crystal; symmetry; case; method; remark; result; lab value
Sc2S; P-3m1; -; DFT-r2SCAN; -; "density 3.26 g/cm³; energy above competing phases 17 meV/atom; cohesive energy 5.06 eV/atom; states at Fermi level 0.56 per eV per atom"; -
ScIn3S6; P-31c; -; a learned potential, at 300 K with vibrations, on a structure that the potential relaxed and DFT didn't; -; volume at 300 K with vibrations by a learned potential 30.88 Å³ per atom; -
BaCu30O16; C222; -; r2SCAN+U; -; energy of formation -0.67 eV/atom; -
SrMg3Te4; P3m1; -; DFT-r2SCAN; -; calculated least direct gap 1.89 eV; -
SrScO(BO3); Pnma; -; DFT-HSE06; -; calculated least direct gap 5.94 eV; -
LiAg2VS4; Pmn2_1; -; at 0 K, r2SCAN; -; "largest clamped Pockels coefficient r 2.97 pm/V; largest clamped n³r 74.1 pm/V; clamped n³r over the permittivity along the field in the best direction 5.96 pm/V"; -
PbBiAuS3; R3m; -; DFT-HSE06; -; calculated least direct gap 2.00 eV; -
Au2SbAsTe2; Cc; -; r2SCAN+rVV10; -; "shear modulus 25 GPa; Young's modulus 61 GPa"; -
AuSiP; R3m; temperature: 300; Boltzmann equation in PET-MAD, on a structure that the potential relaxed and DFT didn't; -; "share of the lattice thermal conductivity that is tunnelling between modes at 300 K by the Boltzmann equation in a learned potential 0.00 %; share of the heat-carrying phonons' scattering that is by four-phonon collisions at 300 K by the Boltzmann equation in a learned potential 25.0 %; free path beyond which half of the heat is carried at 300 K by the Boltzmann equation in a learned potential 45.3 nm; lattice thermal conductivity along a at 300 K by the Boltzmann equation in a learned potential 22.54 W/(m K); lattice thermal conductivity along b at 300 K by the Boltzmann equation in a learned potential 22.54 W/(m K); lattice thermal conductivity along c at 300 K by the Boltzmann equation in a learned potential 23.81 W/(m K)"; -
V5CN4; P-6m2; -; DFT-r2SCAN; -; bulk modulus 342 GPa; -
BaNbO3; P6_3/mmc; -; r2SCAN+rVV10; -; energy of formation -3.14 eV/atom; -
ordered W0.5Mo0.5Se2; P-6m2; carriers: electrons, per-atom: 0.05; DFT-r2SCAN; -; "superconducting temperature with 0.05 electrons per atom in r2SCAN 1.0 K; superconducting temperature by anisotropic theory with 0.05 electrons per atom in r2SCAN 1.0 K; electron-phonon coupling λ with 0.05 electrons per atom in r2SCAN 0.43; logarithmic mean energy of the phonons that couple with 0.05 electrons per atom in r2SCAN 14.9 meV"; -
CaAl2C2; P-3m1; wavelength: 405, thickness: 400, diameter: 20, bias: 0.8, gap: HSE06, bands: semilocal, shift: 0.2; a photodiode's simulation (drift-diffusion from r2SCAN and HSE06, with an input set by hand); with an input set by hand; "photodiode bandwidth 23.81 GHz; quantum efficiency at 405 nm 98 %; bandwidth-efficiency product 23.22 GHz; saturation current density 7609.9 A/cm²"; -
aluminum monotelluride; R3m; -; r2SCAN+rVV10; -; bulk modulus 25 GPa; -
La2Rh5PtB4; Pmmm; -; DFT-r2SCAN; -; bulk modulus 212 GPa; -
α-antimony telluride; -; -; r2SCAN+D4; -; "shear modulus 19 GPa; Young's modulus 46 GPa"; shear modulus 18 GPa (polycrystal, 300 K, resonant ultrasound), Young's modulus 45 GPa (polycrystal, 300 K, resonant ultrasound)
Ir2Sb3; P6_3/mmc; -; DFT-PBEsol; -; energy of formation -0.14 eV/atom; -
Ca2GeSe4; Pnma; -; DFT-r2SCAN; -; "shear modulus 16 GPa; Young's modulus 41 GPa"; -
ErCoSb; F-43m; -; DFT-PBEsol; -; "shear modulus 55 GPa; Young's modulus 142 GPa"; -
Y3Cu2O6; I4/mmm; -; DFT-r2SCAN; -; "density 6.07 g/cm³; energy above competing phases 105 meV/atom; cohesive energy 6.13 eV/atom; states at Fermi level 0.09 per eV per atom"; -
sodium cuprate(III); Pnma; -; r2SCAN+U, harmonic; -; "lowest optical phonon at Γ (negative if imaginary) by r2SCAN+U 32 cm⁻¹; highest phonon at Γ without the LO shift by r2SCAN+U 698 cm⁻¹; lowest phonon among the waves that double the cell (negative if imaginary) by r2SCAN+U 18 cm⁻¹; most imaginary phonon (negative, or 0 if there is none) by r2SCAN+U 0 cm⁻¹; top of the phonon spectrum by r2SCAN+U 714 cm⁻¹; mean phonon frequency by r2SCAN+U 342 cm⁻¹"; -
AlSbTe; Pnma; -; rev-vdW-DF2; -; "density 4.97 g/cm³; energy above competing phases 16 meV/atom"; -
CaMg2(PO4)2; P-3; -; Boltzmann equation in the hybrid HSE06; -; "share of the lattice thermal conductivity that is tunnelling between modes at 300 K by the Boltzmann equation in HSE06 11.41 %; ratio of the best direction's lattice thermal conductivity to the worst's at 300 K by the Boltzmann equation in HSE06 1.14; lattice thermal conductivity in its worst direction at 300 K by the Boltzmann equation in HSE06 2.96 W/(m K); mean width of the phonons, as a share of their frequency, at 300 K by the Boltzmann equation in HSE06 2.57 %; mean lattice thermal conductivity in HSE06 at 300 K 3.2 W/(m K)"; -
L21 Fe2TaAl; -; temperature: 600, bands: hse06, doping: 21; Boltzmann transport at a constant relaxation time (r2SCAN's bands fitted to HSE06's, with spin-orbit coupling); -; "Seebeck coefficient with 10²¹ electrons per cm³ at 600 K from the bands alone -111 μV/K; conductivity mass with 10²¹ electrons per cm³ at 600 K 0.93 mₑ; complexity factor with 10²¹ electrons per cm³ at 600 K 3.2; peak power factor with electrons at 600 K for 10 fs 37.4 μW/(cm K²); peak power factor with electrons at 600 K for 10 fs along the best axis 37.4 μW/(cm K²); ratio of the best axis's peak power factor with electrons at 600 K to the worst axis's at that doping 1.0"; -